Task: estimate the r2SCAN meta-GGA result for silver nitrate in R3c.
Answer: theoretical lowest direct band-gap energy E_dir 1.946 eV

Q: What does RS-DDH give for ordered Mg0.5Zn0.5S in P3m1 (+2% uniaxial deformation along [1-100])?
A: The theoretical lowest direct band-gap energy E_dir is 4.043 eV.

Q: What does DFT (PBEsol) give for Ga3Rh3WV2Ti3 in Imm2?
A: The E_f is -0.42 eV per atom.

Q: What does PET-MAD-S 1.6 (machine-learned potential) give for strontium disulfide in C2/c?
A: The mean κ_lat (T = 300 K) is 3.523 W m⁻¹ K⁻¹ and the directionally averaged lattice thermal conductivity at 300 K without isotope scattering is 3.540 W m⁻¹ K⁻¹.

Q: What does HSE06 hybrid DFT give for VTaNb intermetallic in P3m1 (using the TiTaNb cell parameters)?
A: The mean density of states in a window of roughly ±0.2 eV centred on E_F is 1.231 states/eV per atom and the mean Fermi velocity ⟨v_F⟩ is 3.290 10⁵ m/s.

Q: What does HSE06 hybrid DFT give for Ti6Ge2Si in P-62m?
A: The mean density of states in a window of roughly ±0.2 eV centred on E_F is 0.368 states/eV per atom.

Q: What does r²SCAN+SOC give for NbAu intermetallic in P4/mmm?
A: The mean density of states in a window of roughly ±0.4 eV centred on E_F is 0.793 states/eV per atom.

Q: What does DFT (PBEsol) give for aluminum tantalate in I41md?
A: The mean atomic volume is 10.3 Å³/atom.
Experimentally, AlTaO4 (C2/m) has a volume of 11.73 Å³/atom (diffraction).